| Formula | Space group | System | Theory | Remark | net magnetic moment μ [μB/atom] | measured |
|---|---|---|---|---|---|---|
| EuCuSBr | P4/nmm | - | r²SCAN+SOC | - | 1.73 | - |
| NiGe3S4 | Pmmm | - | PBEsol | - | 0.01 | - |
| CrB-type MnB | - | -1.6% biaxial strain parallel to (010) | PBEsol | - | 0.78 | unstrained MnB (Cmcm): saturation moment per atom 0.77 μB (10 K, vibrating-sample magnetometry) |
| NpPt | Cmcm | - | HSE06 | - | 2.13 | - |
| PtNi7 | P-6m2 | - | OFR2 | - | 0.61 | - |
| TaRhCoZn | F-43m | - | MN12-SX | - | 0.25 | - |
| MnCo4Pt | P2/m | - | PBEsol | - | 1.66 | - |
| Cu5Co6Ga | Cmmm | - | SOGGA | - | 0.78 | - |
| Hf4NbCrN6 | Amm2 | - | PBEsol | doubtful: two programs disagree under PBEsol | 0.22 | - |
| GdO2 | Fm-3m | - | PBEsol+SOC | - | 1.99 | - |
| NbV2Se4Te2 | P3m1 | in the unit cell of NbMo2Se4Te2 | rev-vdW-DF2 | - | 0.27 | - |
| Cd3Dy | I4/mmm | - | v2-sregTM | - | 0.00 | - |
| HfCoNi4 | F-43m | in the unit cell of HfPtNi4 | r2SCAN | - | 0.43 | - |
| C18H19Br2FeN6O3S2 | Cc | - | rVV10 | doubtful: the run may have ended in a false, metastable or unconverged electronic or spin state | 0.10 | - |
| Ti2Co | I4/mmm | uniaxial [110] strain of +1.2% | r2SCAN | - | 0.18 | - |
| NbFe2Co8 | C2/m | +1.8% shear strain between [010] and [100] | PBEsol | - | 1.28 | - |